PbCaH4 in Pmn21, (100) face, 9.0 Å film / DFT-PBEsol / valence band maximum below the vacuum level 3.17 eV
In4Ga2As5P in Cm / MACE-MPA-0 (machine-learned potential) / average volume per atom 27.1 Å³/atom
SrAg2 in Imma, (110) face, 8.2 Å film / DFT-PBE / ⟨d_NN⟩ 2.960 Å / separation of the film's two opposite outermost atomic planes 7.437 Å / minimum distance between any two atoms 2.791 Å
ordered Si0.5Ge0.25Sn0.25 in R3m, (11-20) face, 4.1 Å film, hydrogen-capped / PBE+D3 / E_vac − E_CBM 2.87 eV
In5GaAl4P10 in Pm / TPSS / hole effective mass m_h* harmonically averaged over directions 0.267 m_0
palladium (Pd) in Fm-3m / DFT-PBEsol / a 3.874 Å / density 12.15 g cm⁻³ / ⟨d_NN⟩ 2.740 Å / minimum distance between any two atoms 2.740 Å [expt.: a = 3.89 Å (native mineral), density = 12 g/cm³ (cubic, 293 K)]
GdH3O3 in P63/m, (0001) face, 7.2 Å film / DFT-PBE / E_vac − E_CBM 1.91 eV
β-iron monoboride / DFT-PBEsol / magnetization M 0.59 μB/atom [expt.: saturation moment per atom = 0.56 μB (extrapolated to 0 K)]
boron subphosphide (B6P) in R-3m, neutral missing phosphorus atom (v_P), 28-atom cell, P-rich / DFT-PBEsol / energy of formation 6.56 eV
Bi4Sb2Se3Te6 in Cm, 2D sheet, 1 layer / PBE+D3(BJ) (remark: doubtful) / E_vac − E_CBM 4.40 eV
TiTaSi2 in P-6m2, (010) face, 5.8 Å film / vdW-DF-cx (remark: doubtful: it includes the strain energy of another functional's geometry) / surface energy γ 2.36 J/m2
ordered Mg0.5Zn0.5O in C2/m, silver-for-zinc substitution (Ag_Zn) (site 2 of 2), 1 in 9 / HSE06@PBE / theoretical largest energy gap near the Fermi level 1.726 eV / theoretical highest occupied to lowest unoccupied eigenvalue gap 1.192 eV / M_tot per cell 1 μB / largest atomic spin magnetic moment 0.370 μB [expt.: Mg0.5Zn0.5O (alloy): band gap = 4.5 eV (film)]
HfSiS in P4/nmm, neutral missing silicon atom (v_Si), under -1% of biaxial strain in the (001) plane, 24-atom cell / DFT-PBEsol / mean radial displacement of the defect's first coordination shell (positive outward) -0.020 Å / max. displacement of host atoms 0.081 Å
Ta2NbSe2Te4 in Cm / PBE+D3(BJ) / average DOS within approximately ±0.4 eV of the Fermi level 0.375 states/eV per atom
VIr3 in Pm-3m, (111) surface, 6.6 Å film / DFT-PBEsol / work function φ 5.41 eV
chalcopyrite copper gallium sulfide in I-42d, neutral missing copper atom (v_Cu), 32-atom cell, from the pure elements / vdW-DF-C09 (remark: doubtful: it includes the strain energy of another functional's geometry) / energy of formation 0.63 eV
Si3CGe2 in Cm, boron-for-silicon substitution (B_Si) (site 2 of 6), 1 in 18 / r2SCAN+D3(BJ)-ATM / average DOS within approximately ±0.4 eV of the Fermi level 0.063 states/eV per atom
nickel monosilicide (NiSi) in Pmmn / DFT-PBE (remark: doubtful: it includes the strain energy of another functional's geometry) / enthalpy of formation -0.44 eV per atom [expt.: NiSi (Pnma): formation enthalpy = -86.3 kJ/mol, or -0.447 eV/atom]
RhCuF8 in Imm2 / DFT-PBEsol / largest atomic spin magnetic moment 0.984 μB
yttrium orthoaluminate (YAlO3) in R-3c / DFT-PBE / enthalpy of formation -3.26 eV per atom [expt.: YAlO3 (perovskite, Pnma): formation enthalpy = -1813.4 kJ/mol, or -3.7589 eV/atom (298 K)]
SnSi5Ge6 in Pmm2 / HSE06@PBE / theoretical largest energy gap near the Fermi level 0.772 eV / theoretical highest occupied to lowest unoccupied eigenvalue gap 0.772 eV
titanium aluminide (TiAl) in P-6m2 / EAM (force field) / average volume per atom 16.6 Å³/atom
CoCuSi4 in R-3m / DFT-PBEsol / a 3.845 Å / c 18.79 Å / density 4.864 g cm⁻³ / ⟨d_NN⟩ 2.306 Å / minimum distance between any two atoms 2.269 Å
MgCdZn2O4 in Cm / DFT-PBE / a 12.27 Å / unit cell dimension b 3.372 Å / c 5.837 Å / density 5.145 g cm⁻³ / ⟨d_NN⟩ 2.020 Å / lattice angle β of the conventional cell 117.6 deg